Calculated properties

- KAsSe$_{2}$ [Cc]: HSEsol cell volume per atom 31.1 Å³/atom [observed: KAsSe2 (P1): volume 30.79 Å³/atom (diffraction)]